DFT results

Task: estimate the GGA-PBEsol result for TaAg2In (P4mm) (remark: without LO-TO splitting).
Answer: highest Γ-point phonon frequency 178 cm⁻¹

Task: estimate the HSE06+D3 result for 1T-HfSe2 (remark: without LO-TO splitting).
Answer: highest Γ-point phonon frequency 228 cm⁻¹

Q: What does GGA-PBEsol give for Pt3Nb2 (I4/mmm) (remark: without LO-TO splitting)?
A: The highest Γ-point phonon frequency is 223 cm⁻¹.

Q: What does GGA-PBEsol give for InGa4P5 (R3m) (remark: without LO-TO splitting)?
A: The highest Γ-point phonon frequency is 382 cm⁻¹.

Q: What does HSE give for RbBr2 (I4/mmm) (remark: without LO-TO splitting)?
A: The highest Γ-point phonon frequency is 254 cm⁻¹.

Task: estimate the GGA-PBEsol result for AuAgPt2Zr8 (I4/mmm) (remark: without LO-TO splitting).
Answer: highest Γ-point phonon frequency 231 cm⁻¹

Task: estimate the rVV10 result for SeO2 (Pmc2_1) (+2% [010] uniaxial strain) (remark: doubtful: it relaxed to a cell whose proportions differ from the given one's by over 8%; without LO-TO splitting).
Answer: highest Γ-point phonon frequency 854 cm⁻¹

Task: estimate the GGA-PBEsol result for Ta2HfN (P4/nmm) (remark: without LO-TO splitting).
Answer: highest Γ-point phonon frequency 584 cm⁻¹

Q: What does GGA-PBEsol give for CaAg2In (Fm-3m) (at 4.5 GPa) (remark: without LO-TO splitting)?
A: The highest Γ-point phonon frequency is 223 cm⁻¹.

Q: What does SevenNet-0 (machine-learned potential) give for Mn4MgSe2Te3 (I-4m2) (remark: without LO-TO splitting)?
A: The highest Γ-point phonon frequency is 239 cm⁻¹.

Task: estimate the r²SCAN result for α-CdP2 (remark: without LO-TO splitting).
Answer: highest Γ-point phonon frequency 464 cm⁻¹
As measured, CdP2 (P43212) has a highest zone-centre phonon of 465.7 cm⁻¹ (single crystal, infrared reflectance).

Task: estimate the r2SCAN+D4 result for CdSrO2 (P3_121) (remark: without LO-TO splitting).
Answer: highest Γ-point phonon frequency 544 cm⁻¹

Task: estimate the GGA-PBEsol result for LiTaOsPb (F-43m) (remark: without LO-TO splitting).
Answer: highest Γ-point phonon frequency 386 cm⁻¹

Task: estimate the GGA-PBEsol result for ZnHfZr (I4mm) (remark: without LO-TO splitting).
Answer: highest Γ-point phonon frequency 191 cm⁻¹

Task: estimate the HISS result for ScLiSTe (P3m1) (remark: without LO-TO splitting).
Answer: highest Γ-point phonon frequency 404 cm⁻¹

Q: What does r2SCAN+D3(BJ)-ATM give for Mg2GeSiN4 (I-4) (remark: without LO-TO splitting)?
A: The highest Γ-point phonon frequency is 833 cm⁻¹.